Simulation summary

Crystal; Space group; Case; expt.; Functional; Calculated smallest direct gap [eV]
zirconium selenide ZrSe2; #166; at 4 GPa; ZrSe2 (P-3m1) at ambient pressure: smallest direct gap = 1.61 eV; HSE06+D3(BJ); 1.582